Computed values

| formula | space group | case | experimental value | theory | remark | result |
|---|---|---|---|---|---|---|
| Ba4Ni | Fdd2 | neutral Ni vacancy, 30-atom cell | - | PBEsol | - | density of states within about 0.4 eV of the Fermi level 1.077 states/eV per atom |
| tetragonal TaW4 | No. 87 | neutral tantalum-site vacancy, supercell of 25 atoms, under tantalum-rich conditions | - | r²SCAN | - | formation energy 5.0 eV |
| monoclinic Zr5NbC6 | No. 12 | - | - | PBEsol | - | density of states within about 0.4 eV of the Fermi level 0.209 states/eV per atom; shear modulus (Hill average) 185.8 GPa; Young's modulus (Hill average) 446.9 GPa; Poisson's ratio (Hill average) 0.203; longitudinal speed of sound in a polycrystal 8.477 km/s; transverse speed of sound in a polycrystal 5.176 km/s |
| orthorhombic Ta4W3Ru | No. 47 | neutral tantalum-site vacancy (next to 8 W), supercell of 32 atoms | - | PBEsol | - | density of states within about 0.4 eV of the Fermi level 0.623 states/eV per atom |
| hexagonal MoN | No. 194 | - | - | vdW-DF3-opt1 | - | density of states within about 0.4 eV of the Fermi level 0.422 states/eV per atom |
| orthorhombic La3CeCu2O8 | No. 38 | - | - | MS-B86bl | doubtful: it includes the strain energy of another functional's geometry | formation energy -2.6 eV per atom |
| SrZnO2 | P3121 | - | SrZnO2 (Pnma): volume 13.90 Å³/atom (diffraction) | HSE06 | - | volume 15 Å³ per atom |
| tetragonal ordered NaBr0.2I0.8 | No. 139 | - | - | r2SCAN+SOC | - | mean electron effective mass 0.30 electron masses |
| trigonal GaAl5N6 | No. 156 | neutral nitrogen-site vacancy (site 6 of 6), 48-atom cell, μ_i = μ_i(pure element) | - | r²SCAN | - | formation energy 6.6 eV |
| cubic Sc3Ga | No. 221 | neutral interstitial oxygen atom, supercell of 32 atoms | - | HSE06 | - | density of states within about 0.4 eV of the Fermi level 1.023 states/eV per atom |
| triclinic In2GaAl3As6 | No. 1 | - | - | MN12-SX | - | computed widest gap near the Fermi level 1.388 eV; computed gap between filled and empty levels 1.388 eV |
| MgYbGa4 | P-6m2 | Ca substituting for Yb, 1 in 6 | - | r²SCAN | - | lattice constant a 4.356 Å; lattice constant c 6.946 Å; mean distance from the doped site to its 14 nearest neighbours 3.164 Å; change in volume per atom 0.486 % |
| hexagonal MgTi2C | No. 194 | neutral titanium-site vacancy, 32-atom cell, μ_i = μ_i(pure element) | - | LAK | doubtful: it includes the strain energy of another functional's geometry | formation energy 4.2 eV |
| monoclinic ZnWO4 | No. 14 | (001) face, film 7.7 angstroms in thickness | - | r²SCAN | - | computed band gap 2.5 eV |
| triclinic In5AlN5As | No. 1 | neutral interstitial oxygen atom, supercell of 24 atoms | - | LDA | - | density of states within about 0.4 eV of the Fermi level 0.067 states/eV per atom |
| tetragonal LaNiAgSi2 | No. 129 | (100) face, film 6.3 angstroms in thickness | - | HISS | doubtful: it includes the strain energy of another functional's geometry | surface energy 1.5 J/m² |
| Sb4Te3 | R-3m | Cr substituting for Sb (3-fold site), 1 in 16 | - | PBE0 | doubtful | computed widest gap near the Fermi level 0.482 eV; computed gap between filled and empty levels 0.482 eV |
| Mg2ZnO3 | Cmmm | In substituting for Mg (site 1 of 3), 1 in 16 | - | HSE06 | - | computed widest gap near the Fermi level 3.433 eV; computed gap between filled and empty levels 0.000 eV |
| tetragonal GaSn2Sb | No. 122 | - | - | PBEsol | - | computed band gap 0.0 eV |
| monoclinic Sr3Pd2Ge4 | No. 12 | - | - | HISS | - | computed band gap 0.0 eV |
| monoclinic Al6PAs4Sb | No. 6 | germanium-for-antimony substitution, 1 out of 4 | - | AM05 | doubtful: it includes the strain energy of another functional's geometry | substitution energy 0.7 eV |
| orthorhombic MgAg2InF7 | No. 74 | titanium-for-indium substitution, 1 out of 4 | - | r²SCAN | - | lattice constant a 7.444 Å; lattice constant b 10.54 Å; lattice constant c 7.774 Å; mean distance from the doped site to its 6 nearest neighbours 1.954 Å; change in volume per atom -1.093 % |
| trigonal NbS | No. 156 | - | - | HISS | - | density of states within about 0.4 eV of the Fermi level 0.482 states/eV per atom |
| rhombohedral MgRhF6 | No. 148 | antimony-for-rhodium substitution, 1 out of 4 | - | r²SCAN | - | lattice constant a 5.010 Å; lattice constant c 13.63 Å; mean distance from the doped site to its 6 nearest neighbours 1.890 Å; change in volume per atom 1.094 % |